Calculations on Sc2Au2ZnCu (I4/mmm, No. 139) with DFT (PBEsol) yield a density of states within about 0.4 eV of the Fermi level of 0.314 states/eV per atom, a shear modulus (Hill average) of 50.52 GPa, a Young's modulus (Hill average) of 133.2 GPa, an elastic constant C11 of 226.7 GPa, an elastic constant C12 of 40.29 GPa and an elastic constant C13 of 87.12 GPa.

With HSE06 hybrid DFT, we obtain for SrMn2H6 (P6/mmm, No. 191) a lowest optical phonon at the zone centre (negative if imaginary) of 110.9 cm⁻¹.

With HSE06 hybrid DFT, we obtain for NiAu4Cu (P4/mmm, No. 123) a density of states within about 0.2 eV of the Fermi level of 0.302 states/eV per atom.

With MS0, we obtain for RaSrMgMoO6 (F-43m, No. 216) a volume of 13.2 Å³/atom.

With DFT (PBEsol), we obtain for Au3Ag (P-6m2, No. 187) a density of states within about 0.2 eV of the Fermi level of 0.293 states/eV per atom, a mean Fermi velocity of 12.40 10⁵ m/s, a Drude plasma energy (mean over directions) of 8.479 eV, a Drude plasma energy (in the basal plane) of 8.870 eV, a Drude plasma energy (along c) of 7.639 eV and a resistivity times mean free path, ρλ (mean over directions) of 8.714 10⁻¹⁶ Ω m².

With r2SCAN meta-GGA, we obtain for Mg5ZnO6 (P-3m1, No. 164) ((0001) plane strained biaxially by +0.75%) a strain normal to the (0001) plane of -0.312 %.

Calculations on PdPtSb2 (P-3m1, No. 164) with DFT-LDA yield a theoretical band gap of 0.00 eV.

Calculations on Mg3Hg2Se3Te2 (Cm, No. 8) with r2SCAN meta-GGA yield a bulk modulus of 44 GPa.

With r2SCAN meta-GGA, we obtain for SnGeSi4 (Imm2, No. 44) (under an applied pressure of 1 GPa) a lattice constant a of 3.980 Å, a lattice constant b of 3.986 Å, a lattice constant c of 16.96 Å, a density of 3.747 g/cm³, a mean distance to the nearest neighbour of 2.415 Å and a shortest distance from Si to its first shell of neighbours of 2.376 Å.

With r2SCAN meta-GGA, we obtain for Ti2Si (P4/nmm, No. 129) a density of 4.375 g/cm³, a mean distance to the nearest neighbour of 2.596 Å, a lattice constant a of 3.649 Å, a lattice constant c of 7.058 Å and a shortest distance from Ti to another atom of 2.580 Å.

With r2SCAN meta-GGA, we obtain for SiGeO4 (Pnc2, No. 30) a lowest optical phonon at the zone centre (negative if imaginary) of 242.4 cm⁻¹, a mean lattice thermal conductivity at 300 K of 28.29 W/(m K) and a mean lattice thermal conductivity at 300 K with a single isotope of each element of 29.33 W/(m K).

In the lab, SrO (Fm-3m) shows a band gap of 5.8 eV. With DD-r2SCANH, we obtain for zinc-blende strontium oxide a theoretical band gap of 5.31 eV.

With HSE06 hybrid DFT, we obtain for Pb3ZnSTe3 (R3m, No. 160) (remark: doubtful: the cell may not be fully relaxed) a theoretical band gap of 0.44 eV.

With PET-OMat-S (machine-learned potential), we obtain for rock-salt GaN (Fm-3m) (+4.5% biaxial strain in the (110) plane, other dimensions held) a lowest optical phonon at the zone centre (negative if imaginary) of -163.4 cm⁻¹.

With DFT (PBEsol), we obtain for Cu7Ge (Fm-3m) (remark: without LO-TO splitting) a highest zone-center phonon of 251 cm-1.

With RPA@r2SCAN, we obtain for trigonal yttrium oxysulfide a formation energy of -3.58 eV/atom.

With HSE06 hybrid DFT, we obtain for SnO2 (tin dioxide) (Pbca, No. 61) ((001) plane strained biaxially by +1%) a lowest optical phonon at the zone centre (negative if imaginary) of 48.26 cm⁻¹.

Calculations on Ba3Y4O9 (R-3, No. 148) with r2SCAN meta-GGA yield a volume of 17.1 Å³/atom.

Calculations on LaIn2 (Imma) with r2SCAN meta-GGA yield a formation energy of -0.67 eV/atom.

Calculations on CuAlSn2O6 (R3, No. 146) with r2SCAN+rVV10 yield a formation energy of -1.91 eV/atom.

With MACE-MPA-0 (machine-learned potential), we obtain for RbLiO6 (C2/m, No. 12) (remark: doubtful: it relaxed to a cell whose proportions differ from the given one's by over 8%; without LO-TO splitting) a highest zone-center phonon of 1277 cm-1.

With PET-OMAD-S (machine-learned potential), we obtain for MoRu3Ge2 (P4/mmm, No. 123) a shear modulus (Hill average) of 113.0 GPa, a Young's modulus (Hill average) of 294.2 GPa, an elastic constant C11 of 418.2 GPa, an elastic constant C12 of 136.9 GPa, an elastic constant C13 of 187.5 GPa and an elastic constant C33 of 372.6 GPa.

Calculations on BeZn4S3Te2 (R3m, No. 160) ((10-10) plane strained biaxially by -2%) with r2SCAN meta-GGA yield a lowest optical phonon at the zone centre (negative if imaginary) of 33.05 cm⁻¹.

Measurements on unstrained HgS (P3221) find a volume of 23.55 Å³/atom (diffraction). With rev-vdW-DF2, we obtain for cinnabar (mercury sulfide) (P3221, No. 154) ((10-10) plane strained biaxially by -1.5%) a volume of 24.2 Å³/atom.

With HSE06 hybrid DFT, we obtain for LaO2 (I4/mmm, No. 139) (lattice fixed to that of LaN2) a density of states within about 0.2 eV of the Fermi level of 0.197 states/eV per atom and a mean Fermi velocity of 10.19 10⁵ m/s.

With DFT (PBEsol), we obtain for rock-salt indium nitride ([111] axis strained uniaxially by -1%) a density of states within about 0.2 eV of the Fermi level of 0.015 states/eV per atom, an energy relative to the unstrained cell of 1.184 meV/atom and a uniaxial stress, positive in tension of -3.007 GPa.

With PET-OMAD-S (machine-learned potential), we obtain for Nb4Ge3Sn (Pm, No. 6) a lowest optical phonon at the zone centre (negative if imaginary) of -95.35 cm⁻¹.

Calculations on Ir2SnPb3 (Pn-3m, No. 224) ([001], [110] shear strain component = +4.5%) with r2SCAN meta-GGA yield a theoretical band gap of 0.00 eV.

Experimentally, unstrained La3InO (perovskite, Pm-3m) has a band gap of 0 eV (a metal, no gap). Calculations on antiperovskite La3InO (Pm-3m) (+0.75% uniaxial strain along [110]) with HSE06 hybrid DFT yield a theoretical band gap of 0.00 eV.

With r2SCAN+rVV10, we obtain for SnSeS4 (P2/m, No. 10) (remark: without LO-TO splitting) a highest zone-center phonon of 352 cm-1.

Calculations on CaCuGa2Si (Imm2) with DFT (PBEsol) yield a bulk modulus of 80 GPa.

With r2SCAN meta-GGA, we obtain for Ga4Te5S (Cm, No. 8) a formation energy of -0.47 eV/atom.